Computed values

Formula  Space group  Case  Functional  Remark  Energy of formation [eV/atom]  observed
NaZr2SbTe2  R-3m  -  MACE-MPA-0 (machine-learned potential)  -  -0.85  -
MgCaTe2  P4/mmm  -  DFT-HSE06  -  -1.35  -
Al2B  P63/mmc  -  DFT-r2SCAN  doubtful: it includes the strain energy of another functional's geometry  0.19  -
Sc5Al2N7 (scandium aluminum nitride)  R-3m  -  DFT-PBEsol  -  -1.81  -
Ta2O5 (tantalum oxide)  Cmmm  started as Cmmm  SevenNet-0+D3(BJ) (machine-learned potential)  -  -2.87  Ta2O5 (phase not stated): formation enthalpy -2090.9 kJ/mol (298 K)
Co-Pt compound CoPt7  Fm-3m  -  PET-OMat-S (machine-learned potential)  -  -0.03  -
Zr2Pt  Immm  -  r2SCAN+SOC  doubtful: it includes the strain energy of another functional's geometry  -0.77  -
MgCdZnO3 (magnesium cadmium zinc oxide)  P3m1  -  MACE-MPA-0 (machine-learned potential)  -  -1.79  -
In2Al5As5P2  R3m  -  DFT-PBEsol  -  -0.36  -
Ca2CdWO6 (calcium cadmium tungsten oxide)  R3  -  SCAN+rVV10  -  -2.67  -
Ni-Ga-Sn compound NiGaSn  F-43m  -  DFT (LDA)  -  -0.30  -
Hf3ScP4  P3m1  -  DFT-PBEsol  -  -1.41  -
BaIrRhC2  I-4m2  -  LAK  -  0.05  -
ZnAl4As4S  R3m  -  DFT (LDA)  -  -0.58  -
La-Y-Ru-Pd compound LaYRuPd  F-43m  -  DFT-HSE06  doubtful: it includes the strain energy of another functional's geometry  -0.60  -
NbB2 (niobium boride)  Pmmn  -  BEEF-vdW  -  -0.24  NbB2 (P6/mmm): formation enthalpy -247 kJ/mol (298 K, oxygen bomb calorimetry)
Bi2SO6  C2/c  -  DFT (LDA)  -  -1.55  -
NaLi2SeCl  I4mm  -  DFT-PBEsol  -  -1.38  -
RbLi2Sb (rubidium lithium antimonide)  Amm2  -  DFT-PBEsol  -  -0.53  -
RaBaSe2 (radium barium selenide)  R-3m  -  DFT-HSE06  -  -2.21  -
LaAgCu4  F-43m  -  vdW-DF3-opt1  -  -0.18  -
RbLi2ScSb2 (rubidium lithium scandium antimonide)  P-3m1  -  MACE-MPA-0 (machine-learned potential)  -  -0.68  -
CdHg2ZnTe4  P-4m2  -  DFT (LDA)  -  -0.24  -
AgHg2InS4 (silver mercury indium sulfide)  Cm  -  PBEsol+D3(BJ)  doubtful: it includes the strain energy of another functional's geometry  -0.31  -